Computed values

Crystal, Symmetry, Case, Functional, Result, experiment
SrBaSSe, R3m, -, r²SCAN, calculated lowest direct bandgap 2.876 eV, -
cristobalite-type PNO, "I212121, #24", "uniaxially strained by +1.6% along [100], zero transverse strain", LMBJ, calculated lowest direct bandgap 7.390 eV, -
alpha-Bi2Te3, -, at p = 1.5 GPa, r²SCAN+rVV10, calculated lowest direct bandgap 0.532 eV, Bi2Te3 (R-3m) at ambient pressure: smallest direct gap = 0.18 eV
Ga2Te5, "I4/m, #87", "biaxial ε_∥ = +2.4%, (001) plane", HSE06, calculated lowest direct bandgap 1.846 eV, "Ga2Te5 (I4/m): smallest direct gap = 1.36 eV (film, optical absorption corrected for scattering)"
Hf2ZrS6, Cm, "+2% uniaxial strain along [100], other dimensions held", r²SCAN0, calculated lowest direct bandgap 2.861 eV; energy relative to the unstrained structure 3.836 meV atom⁻¹; uniaxial stress (tension positive) 2.675 GPa, -
FrTl2NbS4, "I-42m, #121", "ε_[110] = +1.6%, uniaxial", r²SCANh, calculated lowest direct bandgap 3.397 eV, -
Sc3CuO6, "P-1, #2", "biaxially strained by +3% in the (010) plane, cell otherwise fixed", DD-r²SCANH, calculated lowest direct bandgap 2.377 eV, -
SbOF, "Pna21, #33", -, evGW0@PBEsol, calculated lowest direct bandgap 5.781 eV, -
NaTlTeSe4, Cm, -, MGGAC, calculated lowest direct bandgap 1.456 eV, -
LiCuGa2O4, "P-6m2, #187", -, r²SCAN, calculated lowest direct bandgap 1.956 eV, -
RhBr3, "C2/m, #12", at p = 4 GPa, HSE06+D3, calculated lowest direct bandgap 2.452 eV, -
Zn2VN3, "Cmc21, #36", using the Zn2TaN3 cell parameters, MN12-SX, calculated lowest direct bandgap 2.645 eV, "Zn2VN3 (alloy, P63mc): band gap = 2.15 eV (film, optical transmittance edge)"
Ba2GaNbO6, Fm-3m, -1.5% biaxial strain in the (111) plane, HISS, calculated lowest direct bandgap 5.575 eV, -
Na3As-type Na3Sb, -, at p = 2 GPa, HSE06, calculated lowest direct bandgap 1.241 eV, "Na3Sb (hexagonal, Na3As type, P63/mmc): band gap = 1.1 eV (n-type)"
BaBi2O4, "C2/m, #12", "biaxially strained by +2.4% in the (100) plane, cell otherwise fixed", HSE06+D3(BJ), "calculated lowest direct bandgap 3.727 eV; energy relative to the unstrained structure 6.059 meV atom⁻¹; average in-plane normal stress (+ tensile, − compressive) 2.091 GPa", -
ordered Mg0.5Zn0.5O, "P-3m1, #164", -, HSE06, calculated lowest direct bandgap 3.727 eV, "Mg0.5Zn0.5O (alloy, P63mc): band gap = 4.5 eV (film)"
ordered In0.75Ga0.25Sb, "I-42m, #121", -, HSE06, calculated lowest direct bandgap 0.331 eV; hole effective mass (harmonic mean over directions) 0.049 mₑ, -
K2HfF4BrCl, "Cm, #8", at p = 6 GPa, N12-SX, calculated lowest direct bandgap 6.476 eV, -
TiSe3, P21/m, -, HSE06+D3(BJ), calculated lowest direct bandgap 0.735 eV, -
LiO, "C2/m, #12", "ε_[010] = -2.4%, uniaxial", HSE06, calculated lowest direct bandgap 5.048 eV, "unstrained LiO (P63/mmc): optical gap = 3.0 eV (powder, 295 K, UV/Vis diffuse reflectance)"
C40 CrSi2, P6222, "+4.5% uniaxial strain along [11-20], other dimensions held", HSE06, calculated lowest direct bandgap 1.499 eV; energy relative to the unstrained structure 29.67 meV atom⁻¹; uniaxial stress (tension positive) 17.41 GPa, unstrained CrSi2 (P6222): smallest direct gap = 0.67 eV (optical absorption)
AlTaO4, "F-43m, #216", using the AlVO4 cell parameters, PBEsol+U, calculated lowest direct bandgap 5.157 eV, -
AlZn3GaSe6, R3m, -, HSE06+D3(BJ), calculated lowest direct bandgap 0.465 eV; hole effective mass (harmonic mean over directions) 0.288 mₑ, -
InGaAl2Sb2As2, Cm, +2.4% uniaxial strain along [010], mTASK, calculated lowest direct bandgap 1.071 eV, -
Cd2Zn3S2Te3, R3m, +1.6% biaxial strain in the (0001) plane, DD-RSH-CAM, calculated lowest direct bandgap 1.317 eV, -
ordered In0.2Al0.8Sb, "I-4m2, #119", "biaxial ε_∥ = -2.4%, (001) plane", HSE03, calculated lowest direct bandgap 1.582 eV, -
BaCaAuSb, "F-43m, #216", -, PBEsol0, calculated lowest direct bandgap 1.743 eV, -
Pb4S2SeTe, "Cm, #8", -, HSE12s+SOC, calculated lowest direct bandgap 0.205 eV, -
spinel Ge3N4, -, "uniaxially strained by +2% along [001], zero transverse strain", PBEsol, calculated lowest direct bandgap 1.934 eV, -
Be2Cd2HgS5, "R3m, #160", -, Hartree-Fock, calculated lowest direct bandgap 7.931 eV, -
MgSe, P42/mnm, -, PBEsol+D3(BJ), calculated lowest direct bandgap 2.386 eV, "MgSe (zincblende, F-43m): band gap = 4.0 eV"
YAgS2, "P-421m, #113", -, GW (G₀W₀@r²SCAN), calculated lowest direct bandgap 2.302 eV, -